r2SCAN meta-GGA run on Ta5Mn (space group #65) finished: formation energy from the elements = 0.05 eV atom⁻¹
r2SCAN meta-GGA run on Mg4RhAu2Ag (space group #166) finished: average volume per atom = 16.7 Å³/atom
SevenNet-l3i5 (machine-learned potential) run on BaSrAu2Si2 (space group #187), superlattice, 2/2 stacking finished: formation energy from the elements = -0.62 eV atom⁻¹
HSE06 hybrid DFT run on Sc2SeSF2 (space group #11), superlattice, 4/4 stacking finished: calculated bandgap = 1.25 eV
r2SCAN+D3(BJ) run on VSe2H, 2D sheet, 180°-twisted bilayer, Se-on-Se stacking finished: calculated E_g^dir = 1.932 eV
DFT (PBEsol) run on Sr2VO3 (space group #164) (remark: not the ground state) finished: net magnetic moment μ = 0.49 μB/atom
r2SCAN meta-GGA run on SrYO2I (space group I4mm) finished: average volume per atom = 22.7 Å³/atom
rev-vdW-DF2 run on Pd2B (space group I4/mcm) (remark: doubtful: it includes the strain energy of another functional's geometry) finished: formation energy from the elements = -0.09 eV atom⁻¹
N12 run on Y10CP (space group #166), superlattice, 1/1 stacking finished: DOS near E_F (about ±0.4 eV) = 1.319 states/eV per atom
r2SCAN meta-GGA run on lautite (CuAsS) finished: average volume per atom = 19.3 Å³/atom; vs experimental value: volume 19.35 Å³/atom (298 K, diffraction)
DFT (PBEsol) run on Ti4Co (space group #87) finished: calculated bandgap = 0.00 eV
DFT (PBEsol) run on NbWFe2Co8 (space group #115), superlattice, 2/2 stacking finished: calculated density = 10.44 g/cc, nearest-neighbor distance averaged over all atoms = 2.403 Å, cell length a = 4.589 Å, c-axis lattice parameter = 12.99 Å, avg. distance from Nb to its 16 NNs = 2.736 Å, avg. distance from W to its 16 NNs = 2.708 Å
optB88-vdW run on ordered NiZr0.5Ti0.5 (space group #6), superlattice, 1/1 stacking finished: calculated bandgap = 0.00 eV
rev-vdW-DF2 run on PdPtTe2 (space group #164), superlattice, 1/1 stacking finished: DOS near E_F (about ±0.4 eV) = 0.520 states/eV per atom
PBEsol+DMFT run on Ir3Rh3Sn2 (space group #166), superlattice, 1/1 stacking finished: calculated bandgap = 0.00 eV
SevenNet-0 (machine-learned potential) run on Au3InSb2 (space group #139) (remark: doubtful: it relaxed to a cell whose proportions differ from the given one's by over 8%) finished: average volume per atom = 23.8 Å³/atom
HSE06 hybrid DFT run on Rb4ZnCdPbSn (space group #8) finished: avg. distance from Rb to its 15 NNs = 4.194 Å
HSE12s run on AgScS2 (space group #122) finished: strong-absorption edge at α = 10 × 10⁴ cm⁻¹ = 3.685 eV, reflectivity R(λ = 589 nm) = 18.07 %, index of refraction n for 589 nm light = 2.479, extinction coefficient at 589 nm = 0.000, index of refraction n for 193 nm light = 1.782, extinction coefficient at 193 nm = 1.335
EAM (force field) run on MoSi2-type TaNi2 (remark: doubtful: it relaxed to a cell whose proportions differ from the given one's by over 8%) finished: average volume per atom = 12.7 Å³/atom; vs experimental value: volume 13.23 Å³/atom (diffraction)
DFT-LDA run on NbIrSi (space group #216) finished: Hill-averaged Poisson ratio = 0.324, longitudinal acoustic velocity (polycrystalline average) = 5.783 km/s, polycrystalline shear wave velocity = 2.953 km/s, θ_D from the mean sound velocity = 385.4 K
WC run on B2 MgY (space group Pm-3m) finished: formation energy from the elements = -0.10 eV atom⁻¹; vs experimental value: formation enthalpy -25.2 kJ/mol, or -0.1306 eV/atom (powder)
DFT (PBEsol) run on CaRu2SiGe (space group #107) finished: DOS near E_F (about ±0.4 eV) = 0.471 states/eV per atom
PET-OMat-S (machine-learned potential) run on TaTiSi4 (space group #13), superlattice, 2/2 stacking finished: arithmetic mean of the Voigt and Reuss shear moduli = 116.5 GPa, Hill Young's modulus E_H = 280.9 GPa, Hill-averaged Poisson ratio = 0.206, longitudinal acoustic velocity (polycrystalline average) = 6.936 km/s, polycrystalline shear wave velocity = 4.222 km/s, θ_D from the mean sound velocity = 570.1 K
PBEsol+DMFT run on VCrPt2 (space group #123), superlattice, 1/1 stacking finished: max. long-lived d moment (PM state) = 1.582 μ_B, maximum short-time (τ = 0) d-shell moment = 2.589 μ_B, quasiparticle mass enhancement = 2.368